First-principles data

Calculations on orthorhombic NiSmSi3 [No. 65] with GGA-PBE yield a lattice constant a of 3.969 Å, a lattice constant b of 21.20 Å and a lattice constant c of 4.017 Å. In experiments on NiSmSi3 (Cmmm), a = 3.965, b = 21.144, c = 4.007 Å (single crystal, single-crystal X-ray diffraction, on the paper's own axes).
Calculations on monoclinic FeOsSb3As [No. 6] (uniaxially strained by -3% along [010]) with GGA-PBEsol yield a lattice constant a of 5.794 Å, a lattice constant b of 3.025 Å, a lattice constant c of 6.441 Å, a density of 10.10 g/cm³, a mean distance to the nearest neighbour of 2.471 Å and a shortest distance from As to its first shell of neighbours of 2.377 Å.
With rev-vdW-DF2, we obtain for orthorhombic Mo3WTe8 [No. 44] (uniaxially strained by +1% along [100]) a lattice constant a of 3.570 Å, a lattice constant b of 28.08 Å, a lattice constant c of 6.109 Å, a density of 8.093 g/cm³, a mean distance to the nearest neighbour of 2.730 Å and a shortest distance from W to its first shell of neighbours of 2.731 Å.
Calculations on berlinite (aluminum orthophosphate) [No. 152] (uniaxially strained by -1.5% along [11-20]) with GGA-PBEsol yield a lattice constant a of 4.979 Å, a lattice constant c of 11.04 Å, a density of 2.585 g/cm³, a mean distance to the nearest neighbour of 1.569 Å, a shortest distance from O to its first shell of neighbours of 1.533 Å and a longest distance from O to its first shell of neighbours of 1.537 Å. Experiment gives unstrained AlPO4 (berlinite, P3121) a density of 2.62 g/cm³ (calculated from X-ray cell). Experiment gives unstrained AlPO4 (berlinite, α-quartz type, P3121) a = 4.942, c = 10.97 Å.